Simulation summary

BaGeIrO₆ (#149) was studied in GGA-PBEsol, where its total magnetic moment per atom equals 0.21 Bohr magnetons per atom. Within r²SCAN, As₃Ga₂In₄Sb₃ (#115) is found to have a V/N of 29.7 Å^3/atom. Within GGA-PBEsol, Zr4C3O (R-3m) is found to have a V/N of 12.6 Å^3/atom. Al₄O₈Si (#12) ((001) in-plane biaxial strain of -1.2%) was studied in r²SCAN, where its electron effective mass m* equals 0.42 m₀. FeGaNiTi (#216) was studied in mBEEF (remark: not the ground state), where its DOS near EF (about ±0.2 eV) equals 0.380 states/eV per atom, its mean carrier speed at the Fermi energy equals 3.717 10⁵ m/s, its degree of spin polarisation around EF equals 70.02 % and its maximum site-projected spin moment equals 1.278 Bohr magnetons. Within r²SCAN, O₄Sr₂Ta (#139) (+3% [100] uniaxial strain) is found to have a DOS near EF (about ±0.2 eV) of 0.349 states/eV per atom, an energy difference ΔE with respect to the unstrained lattice of 9.891 meV/atom and a uniaxial stress (tension positive) of 7.075 GPa. Within r2SCANh, MgHgS2 (Cm) (-1% biaxial strain in the (001) plane) is found to have a calculated Eg^dir of 2.056 eV. CaFeSb2 (P4/nmm) was studied in DFT-LDA, where its DOS near EF (about ±0.2 eV) equals 0.739 states/eV per atom, its maximum site-projected spin moment equals 1.333 Bohr magnetons, its magnetocrystalline anisotropy constant K (K > 0 for an easy axis) equals -0.510 MJ/m³ and its orbital contribution to the magnetic moment of the most magnetic element equals 0.102 Bohr magnetons. Within HSE, GeO₈Ti₂Zr (#8) is found to have a calculated Eg^dir of 4.481 eV. CoIr2In3 (P-3m1) was studied in rVV10, where its DOS near EF (about ±0.2 eV) equals 0.473 states/eV per atom, its degree of spin polarisation around EF equals 27.01 %, its maximum site-projected spin moment equals 1.046 Bohr magnetons, its MAE (positive for easy axis) equals 0.017 meV/atom, its magnetocrystalline anisotropy constant K (K > 0 for an easy axis) equals 0.156 MJ/m³ and its orbital contribution to the magnetic moment of the most magnetic element equals 0.033 Bohr magnetons. Within GGA-PBEsol, FeMnNiPt (#47) is found to have a DOS near EF (about ±0.4 eV) of 0.901 states/eV per atom and a maximum site-projected spin moment of 3.013 Bohr magnetons. Within MACE-MPA-0 (machine-learned potential), Cu₅PtTi₄ (#156) is found to have a V/N of 14.4 Å^3/atom. Cu₂Te₃ (#166) was studied in HSE06+D3(BJ), where its V/N equals 20.8 Å^3/atom. Within PET-OMAD-S (machine-learned potential), ordered In₀.₇₅Al₀.₂₅P₀.₅Sb₀.₅ (#38) is found to have a G_VRH of 23.98 GPa, an isotropic Young's modulus in the Voigt–Reuss–Hill (VRH) scheme of 62.67 GPa, a polycrystalline Poisson's ratio ν (Hill average) of 0.306, an empirical Vickers hardness estimate of 3.621 GPa, a vL (polycrystal) of 4.161 km/s and a polycrystalline transverse sound velocity of 2.198 km/s. FeSn2TaO8 (Immm) was studied in HSE (remark: not the ground state), where its maximum site-projected spin moment equals 4.186 Bohr magnetons. Within PET-OMAD-S+D3(BJ) (machine-learned potential), C₅H₉NO₆S (#2) (-1.5% [001] uniaxial strain) is found to have a V/N of 9.2 Å^3/atom. Experiment gives unstrained C5H9NO6S (P-1) a volume of 10.08 Å³/atom (295 K, diffraction).